How well do first-principles methods describe C5H10N3O4P (P-1)?

Volume
- calculated, r2SCAN+rVV10: 8.85 Å³/atom
- measured: 9.44 Å³/atom (295 K, diffraction)
- measured: 9.84 Å³/atom (153 K, diffraction)